Q: What does PBE+D3(BJ) give for In3GaSe4 (P3m1) (+0.5% uniaxial strain along [0001]) (remark: without LO-TO splitting)?
A: The highest phonon wavenumber at q = 0 (without LO–TO splitting) is 257 cm-1.

Q: What does HSE06+D3(BJ) give for HgSiNP (P3m1, no. 156) (uniaxial strain ∥ [11-20]: +1.5%)?
A: The calculated smallest valence-to-conduction band gap at the same k-point is 0.890 eV.

Task: estimate the DFT-PBE result for ilmenite TiFeO<sub>3</sub> (R-3, no. 148).
Answer: atomic volume 11 Å^3/atom
Experimentally, TiFeO3 (R-3) has a volume of 10.53 Å³/atom (diffraction).

Q: What does DFT-r2SCAN give for YCd<sub>4</sub>PO<sub>4</sub> (P4/mmm, no. 123)?
A: The bulk elastic modulus is 100 GPa.

Task: estimate the PET-OMAD-S (machine-learned potential) result for AuCuSn<sub>2</sub> (P-3m1, no. 164) (uniaxial strain ∥ [1-100]: +0.75%).
Answer: strain energy E<sub>s</sub> 0.209 meV/atom and longitudinal stress in uniaxial tension (+) or compression (−) 0.439 GPa

Q: What does DFT-PBEsol give for Cu2InGaO4 (P-3m1) (remark: doubtful)?
A: The reciprocal of the direction-averaged inverse hole effective mass is 2.894 m_0.

Task: estimate the DFT-PBEsol result for TaNb<sub>2</sub>P<sub>3</sub> (Fdd2, no. 43).
Answer: distance from P to its farthest first-shell neighbor 2.524 Å

Q: What does rVV10 give for ordered MnS<sub>0.5</sub>Se<sub>0.5</sub> (P4mm, no. 99) (biaxially strained by +1% in the (001) plane)?
A: The largest atomic spin magnetic moment is 3.417 μB, the strain energy E<sub>s</sub> is 0.878 meV/atom and the average in-plane stress (tensile positive) is 0.664 GPa.